First-principles data

We ran r²SCAN on Ni-site Co (Co_{Ni}) in Al1 Ni2 O4 (space group I41/amd) (1/8 substitution) (remark: not the ground state; doubtful) and found that its density of states within about 0.4 eV of the Fermi energy is 0.375 states/eV per atom and its degree of spin polarisation around E_F is 13.86 %.
We ran WC on the (111) surface of Co (space group Fm-3m) (6.0 Å film) (remark: doubtful: it includes the strain energy of another functional's geometry) and found that its surface energy σ is 3.20 J m-2. In experiments on Co (Fm-3m), the mean surface energy is 2.282 J/m² (high temperature, near melting point).
We ran rev-vdW-DF2 on O-site H (H_{O}) (site 1 of 5) in O5 Sn1 W1 (space group Pmma) (5% H doping) and found that its unit-cell parameter a is 3.893 angstrom, its b is 3.662 angstrom, its length of lattice vector c is 14.92 angstrom, its mean distance between the dopant and its 2 nearest neighbours is 2.041 angstrom and its change in cell volume per atom is 2.362 %.
We ran PBE on a (100) slab of As2 K2 Ni1 (space group Cmcm) (6.4 Å thick film) and found that its electron affinity χ is 0.73 eV.
We ran LDA on a (010) slab of Au1 Cu3 Sn4 (space group C2/m) (10.7 Å thick film) and found that its density of states within about 0.2 eV of the Fermi energy is 0.400 states/eV per atom.
When Fe1 Mn1 Ni1 (space group I4mm) is calculated with MACE-MPA-0 (machine-learned potential), the lowest ω_opt(Γ) (< 0 if imaginary) is 121.7 cm⁻¹.
When Ge6 Si1 Sn5 (space group P31m) is calculated with GFN1-xTB (tight binding), the cell volume per atom is 27.2 Å³/atom.
When a (10-11) slab of lonsdaleite (carbon) (space group P63/mmc) (hydrogen-terminated film, 4.8 Å thick) is calculated with PBE0@PBE, the valence band maximum below the vacuum level is 4.94 eV.
When a (010) slab of O4 Ti1 V1 (space group Cmmm) (9.8 Å thick film) is calculated with PBEsol, the surface energy σ is 0.53 J m-2.
We ran HSE06@PBE on a two-dimensional (2D) nanosheet of 3R-gallium(II) selenide (4 monolayers) (remark: doubtful) and found that its valence band maximum below the vacuum level is 5.59 eV. Measurements on GaSe (phase not stated) find an ionisation energy of 5.4 eV.
When a neutral Sc vacancy (site 3 of 3) in Sc3GaAlN5 (space group Cm) (30-atom cell) is calculated with PBEsol (remark: doubtful), the M_tot per cell is 0.123 Bohr magnetons and the max. atomic spin moment m_s is 0.024 Bohr magnetons.
We ran LDA on a (10-10) slab of hexagonal Laves phase NbFe2 (8.1 Å thick film) and found that its net spin moment is 0.66 μB per atom.
When Si11 Sn1 (space group R3) is calculated with LDA, the unit-cell parameter a is 6.686 angstrom and the length of lattice vector c is 19.16 angstrom.
We ran AM05 on a neutral vacancy on the vanadium sublattice (v_{V}) in rutile vanadium(IV) oxide (space group P42/mnm) (calculated in a cell of 24 atoms) (remark: doubtful) and found that its M_tot per cell is 0.613 Bohr magnetons.
When a sheet of GaTeCl (space group Pnnm) (3 layers) is calculated with PBE+D3(BJ), the cleaving energy is 0.27 J m-2.
When a sheet of Hf2TaS2Se4 (space group Cm) (1 layer) is calculated with r²SCAN+rVV10, the density of states within about 0.2 eV of the Fermi energy is 0.301 states/eV per atom.
We ran PBE on a neutral vacancy on the P sublattice (V_{P}) in Al1 As1 In3 P3 (space group R3m) (calculated in a cell of 32 atoms) (remark: doubtful: the moment doesn't fit the electron count, so bands are partly filled on this k-mesh) and found that its theoretical largest gap near E_F is 0.502 eV and its theoretical electronic gap between occupied and empty levels is 0.000 eV.
We ran PBEsol on a (11-20) slab of C2 Si1 Sn1 (space group P3m1) (6.7 Å thick film) and found that its electron affinity χ is 4.27 eV.
We ran PBE+D3(BJ) on P substituting for Te in HfTe2 (space group P-3m1) (1 in 18) and found that its density of states within about 0.4 eV of the Fermi energy is 0.264 states/eV per atom.
We ran PET-OMAD-S (machine-learned potential) on TiSn3S4Te3Se (space group Cm) and found that its ΔH_f is -0.47 eV/atom.
When Al1 As3 Ga3 N1 (space group Cm) is calculated with SevenNet-0 (machine-learned potential), the cell volume per atom is 20.2 Å³/atom.
We ran HSE06@PBE on the (001) surface of LiAlO2 (space group P41212) (7.8 Å film) and found that its theoretical electronic band gap is 5.45 eV.
When a (101) slab of SrFe2As2 (strontium iron arsenide) (space group I4/mmm) (3.7 Å thick film) is calculated with PBEsol (remark: doubtful), the surface energy σ is 1.33 J m-2.
We ran PBE on a (100) slab of Ge1 Mo1 Si1 (space group I4mm) (4.9 Å thick film) and found that its mean nearest-neighbour distance is 2.504 angstrom, its distance between the top and bottom atomic planes of the slab is 3.649 angstrom and its minimum nearest-neighbour distance is 2.365 angstrom.
We ran r²SCAN on Cd1 S1 Se1 Zn1 (space group R3m) and found that its theoretical largest gap near E_F is 1.016 eV and its theoretical electronic gap between occupied and empty levels is 1.016 eV. In the lab, Cd0.5Zn0.5S0.5Se0.5 (wurtzite, P63mc) shows a band gap of 2.43 eV (film, 300 K, optical transmission).
When a neutral vacancy on the Si sublattice (V_{Si}) (site 2 of 2) in Hf1 O8 Si2 Zr1 (space group I-4m2) (calculated in a cell of 36 atoms) is calculated with LDA, the M_tot per cell is 4 Bohr magnetons and the max. atomic spin moment m_s is 0.798 Bohr magnetons.
When a neutral vacancy on the Li sublattice (V_{Li}) in LiHS (lithium hydrogen sulfide) (space group Ama2) (relative to the pure elements, supercell of 48 atoms) is calculated with PBE (remark: doubtful: it includes the strain energy of another functional's geometry), the formation enthalpy is 3.65 eV.
When C1 N1 Zr3 (space group R3c) is calculated with optB88-vdW, the ΔH_f is -1.27 eV/atom.
We ran PBEsol on Co-site Cu (Cu_{Co}) in Co2 Mo1 (space group Fd-3m) (1/16 substitution) and found that its density of states within about 0.4 eV of the Fermi energy is 1.559 states/eV per atom, its degree of spin polarisation around E_F is -9.00 % and its max. atomic spin moment m_s is 0.349 Bohr magnetons.
We ran PBEsol on the (100) surface of Cd3SeTe2 (space group I-4m2) (9.0 Å film) and found that its valence band maximum below the vacuum level is 5.34 eV.
When a sheet of NbS2Cl2 (space group C2/m) (1 layer) is calculated with HSE06, the valence band maximum below the vacuum level is 6.28 eV.
We ran PBE on the (10-10) surface of TlBiTe2 (space group R-3m) (5.3 Å film) and found that its electron affinity χ is 4.61 eV.